Calculated properties

Within DFT-PBEsol, InGa3P4 (R3m) (+0.8% equibiaxial strain in (11-20)) is found to have a hole conductivity effective mass (directional harmonic mean) of 0.217 m_0, a strain energy Es of 1.313 meV per atom and a half-trace of the in-plane stress tensor (compression negative) of 1.329 GPa. Within PET-OMat-S+D3(BJ) (machine-learned potential), Rb2CaSnIBr5 (Pmmm) is found to have an enthalpy of formation of -1.74 eV/atom. Within MACE-MPA-0+D3(BJ) (machine-learned potential), La2TiBiO6 (R3) is found to have a volume of 16.0 Å³ per atom. A 2D form of PbCl2 was studied in DFT-PBE, where its CBM depth below vacuum equals 4.46 eV. In the lab, TiO2 (anatase, I41/amd) at ambient pressure shows a smallest direct gap of 3.98 eV (experiment quoted from earlier work). Within SCAN, baddeleyite-type TiO2 (P21/c) (at 10 GPa) is found to have a calculated lowest direct bandgap of 2.593 eV. MoSbBr (P-6m2) was studied in rev-vdW-DF2, where its enthalpy of formation equals 0.02 eV/atom. Pb8S3Se5 (Pm) was studied in DFT (r2SCAN), where its enthalpy of formation equals -0.67 eV/atom. HfZrTiO6 (P3m1) was studied in vdW-DF-cx, where its effective mass of electrons equals 1.84 m_0.